DFT results

According to SevenNet-l3i5 (machine-learned potential), rubidium hexafluorotantalate(V) (Fm-3m, cubic) has an isotropic shear modulus μ (Hill approximation) of 3.14 GPa, a Hill Young's modulus EH of 8.58 GPa, a C11 of 28.59 GPa, a C12 of 1.47 GPa, a C44 of 0.39 GPa and a Voigt-Reuss-Hill Poisson ratio ν_VRH of 0.364.

At the r2SCAN meta-GGA level, Nb₃Cu₂ (I4/mmm, tetragonal) shows a V/N of 15.6 Å³/atom.

At the WC level, TiPH (F-43m, cubic) shows a calculated band gap of 0.00 eV.

According to rMS-RPBEl, NbZn₂Mg (P4/mmm, tetragonal) has a heat of formation of -0.05 eV atom⁻¹.

According to r2SCAN meta-GGA, In₅AlAs₆ (P3m1, trigonal) (-2.25% uniaxial deformation along [1-100], cell otherwise fixed) (remark: without LO-TO splitting) has a highest-frequency Γ mode without LO–TO splitting of 362 1/cm.

At the DFT (PBEsol) level, 2H-barium nickel trioxide (P6₃/mmc, hexagonal) (+2% equibiaxial strain in (0001)) shows a V/N of 13.4 Å³/atom. Experiment gives unstrained BaNiO3 (P63/mmc) a volume of 13.20 Å³/atom (diffraction).

At the PBEsol+DMFT level, Mg2Ni3In (R-3m) shows a largest long-lived d-shell local moment in the paramagnetic state of 0.113 Bohr magnetons, a max. instantaneous d moment of 0.955 Bohr magnetons and a quasiparticle mass enhancement of 1.455.

According to DFT (PBEsol), B₅N₃PAs (Imm2, orthorhombic) has a V/N of 8.2 Å³/atom.